Computed values

orthorhombic CuMnHfSe4 in Imma | r²SCAN | largest atomic moment 4.04 μB | magnetisation 0.30 T | size of the spin polarisation at Fermi level 96 % | lead of parallel spins over the best other order 29 meV per magnetic atom
rhombohedral CdIn4Sb4Se in R3m | HSE06 | calculated band gap 0.27 eV
monoclinic GaNb(PO4)2(SO4) in Cc, Ge_Ga center | the study of a defect in HSE06 (with r2SCAN's lattice and size correction) | defect's donor level by HSE06, below the conduction-band bottom 0.94 eV | defect's deepest level by HSE06, from the nearer band edge 0.94 eV
trigonal MgSb2O6 in P-31m | HSE06 | volume 11.7 Å³/atom; vs expt.: MgSb2O6 (P42/mnm): volume = 10.97 Å³/atom (diffraction)
cubic Ni7Zn6Ge2 in Fd-3m | r²SCAN | net magnetic moment 0.00 μB/atom
BaSiN2 in Cmce | an optimally tuned hybrid (PBE-based, with a spin-orbit correction) | calculated excess of the least direct gap over the band gap, by the optimally tuned hybrid 0.16 eV
La3In5O12 in Ia-3d | HSE06+D3 | calculated band gap 3.81 eV
trigonal Hf8Sn(CN2)3N10 in P-3m1 | r2SCANh | calculated least direct gap 2.68 eV | calculated band gap with spin-orbit coupling 2.61 eV | density 8.27 g/cm³ | energy above competing phases 174 meV/atom
orthorhombic Pr3Ag4Sn4(121) in Immm | r²SCAN (remark: on (121), N next to Ag and Pr, H to Pr and Sn) | energy of NH3's fragments side by side in r2SCAN -0.35 eV
orthorhombic SmPtGa4 in Cmcm | r²SCAN | volume 18.5 Å³/atom
monoclinic Y3NiTe in C2/m | r²SCAN | bulk modulus 58 GPa
tetragonal MgZnS2 in P-4m2 | HSE06 | calculated least direct gap 3.86 eV
monoclinic Rb4HgSe3(010) in Cc | the study of adsorption in HSE06+D4 (starting from r2SCAN+rVV10's structures) | adsorption energy of H by HSE06+D4 0.50 eV
tetragonal Sc2CuGa8 in P4/mmm | r²SCAN | net magnetic moment 0.00 μB/atom
triclinic Ga2AlAsTe3 in P1, neutral V_Al center, Al-rich | r²SCAN | formation energy 3.09 eV
beta-HfMo2O8 in C2/c | HSE06 with spin-orbit coupling where it matters, over all directions | mean electron effective mass 1.59 m_e
rhombohedral MgMnZr2O6 in R3 | r2SCAN+U | density 4.97 g/cm³ | energy above competing phases 56 meV/atom
KFeP in P4/nmm | r2SCAN+rVV10 | shear modulus 9 GPa | Young's modulus 22 GPa
antiperovskite Ca3BiN in Pm-3m, neutral V_N center, N-rich | r2SCAN+rVV10 | formation energy 3.30 eV
triclinic Pb15Zr16MoO48 in P1 | r²SCAN | density 7.84 g/cm³ | energy above competing phases 89 meV/atom | cohesive energy 6.12 eV/atom
triclinic Pb7HfSn8Te16 in P1 | r2SCANh | calculated band gap 0.00 eV
chalcopyrite ZnSnP2(110) in I-42d | r²SCAN (remark: on (110), next to P and Sn) | energy of H2's fragments side by side in r2SCAN -1.03 eV
tetragonal NiRh2O4 in I4_1/amd | r²SCAN | largest atomic moment 1.52 μB | magnetisation 0.00 T | lead of parallel spins over the best other order -9 meV per magnetic atom
monoclinic Pb2MnReO6 in C2/m | r²SCAN | volume 12.9 Å³/atom